First-principles data

MgNi$_3$ [P6$_3$/mmc] by SevenNet-l3i5 (machine-learned potential) -> V/N 12.1 A^3/atom
CoNi3B4 [Cm] by r²SCAN -> V/N 7.8 A^3/atom
Ti$_2$Co$_8$CuNi [P-4m2] by PET-OMat-S (machine-learned potential) -> V/N 12.0 A^3/atom
SrMg$_4$Ag$_2$ [P4$_2$/mnm] by GGA-PBEsol -> V/N 23.3 A^3/atom
Sc$_3$CoIn$_2$ [P4/mmm] by r²SCAN -> V/N 20.2 A^3/atom
Ba3O [Cmme] by SevenNet-0 (machine-learned potential) (remark: doubtful: it relaxed to a cell whose proportions differ from the given one's by over 8%) -> V/N 51.0 A^3/atom
ordered Ga$_{0.25}$Al$_{0.75}$P$_{0.5}$Sb$_{0.5}$ [Cm] by GGA-PBEsol -> V/N 24.4 A^3/atom
RbNa4I5 [C2/m] by GGA-PBEsol -> V/N 35.8 A^3/atom
Ta3Se12I [P4/mnc] by r²SCAN -> V/N 28.3 A^3/atom
Mg$_3$Y$_3$PdAgAl [P-6] by GGA-PBEsol -> V/N 22.3 A^3/atom
Nb3WMo2 [Cm] by r²SCAN -> V/N 16.7 A^3/atom
Ru$_2$BiO$_6$ [P-31m] by r²SCAN -> V/N 12.5 A^3/atom
CaAuPb$_2$ [P4/nmm] by r²SCAN -> V/N 26.5 A^3/atom
Zr2TiPt4Si4 [Immm] by GGA-PBEsol -> V/N 15.8 A^3/atom
Ag$_7$Sn$_3$ [C2/m] by HSE06 -> V/N 19.7 A^3/atom
TaNb2C2 [R-3m] by GGA-PBEsol -> V/N 12.6 A^3/atom
Ti3InO [Cmcm] by r²SCAN -> V/N 14.9 A^3/atom
Ru$_5$CoAl$_6$ [Cmmm] by GGA-PBEsol -> V/N 12.9 A^3/atom
CrMoAg$_6$S$_8$ [Amm2] by SevenNet-0 (machine-learned potential) -> V/N 23.1 A^3/atom
In$_3$GaAl$_2$AsP$_5$ [Cm] by GGA-PBEsol -> V/N 23.1 A^3/atom
KMgSbBr$_2$Cl$_4$ [C2] by GGA-PBEsol -> V/N 30.8 A^3/atom
BeHg$_4$Se$_3$TeS [C2] by r²SCAN -> V/N 27.1 A^3/atom
hcp Au [P63/mmc] by EAM (force field) -> V/N 16.8 A^3/atom [experiment: volume = 17.77 Å³/atom (diffraction)]
Zr$_4$Ti$_2$Ge$_3$ [Amm2] by SevenNet-l3i5 (machine-learned potential) -> V/N 19.3 A^3/atom
HfRu$_6$Zn [P-6m2] by GGA-PBEsol -> V/N 14.2 A^3/atom
Cu2Ga6AsP3Te4 [Fmm2] by HSE06 -> V/N 24.0 A^3/atom
Sr$_4$Mg$_2$Bi$_3$P [Cm] by GGA-PBEsol -> V/N 32.8 A^3/atom
TaMoSi [P-62m] by PET-OMat-S (machine-learned potential) -> V/N 15.4 A^3/atom
PdSe [P4$_2$/mmc] by r²SCAN -> V/N 21.9 A^3/atom [experiment: PdSe (P42/mbc): volume = 19.50 Å³/atom (153 K, diffraction)]
ScFeSi [I4/mmm] by MACE-MPA-0 (machine-learned potential) -> V/N 15.5 A^3/atom
ordered CuFeCoSn$_{1.5}$Ge$_{0.5}$ [Pmm2] by r²SCAN (remark: doubtful) -> V/N 15.0 A^3/atom
Hf$_4$AuGaN$_2$ [P-6m2] by GGA-PBEsol -> V/N 15.3 A^3/atom